Computed values

Formula, Symmetry, System, Theory, Remark, Result, observed
Na2AlGaSe2Te2, -, sheet, PBE+D3(BJ), -, work function 3.8 eV, -
tetragonal K2SnCl6, P4/mnc, -, PBE0@PBE, -, calculated Eg (direct) 4.829 eV, -
ordered W0.5Mo0.5O2, P-6m2, -, DFT-r2SCAN, doubtful: it includes the strain energy of another functional's geometry, formation energy from the elements -2.1 eV/atom, -
ThCu2, P6/mmm, -, rVV10, -, cell volume per atom 20 Å^3/atom, volume = 19.29 Å³/atom (diffraction)